Simulation summary

Nb2NiV in Ama2, No. 40, +1.6% uniaxial strain parallel to [010] | HSE06 | calculated bandgap energy 0.00 eV
C22H14 (pentacene) in P-1, No. 2, at a pressure of 0.5 GPa | LDA | calculated bandgap energy 0.66 eV [measured: C22H14 (P-1) at ambient pressure: optical gap 1.84 eV (single crystal, 20 K, transmission EELS)]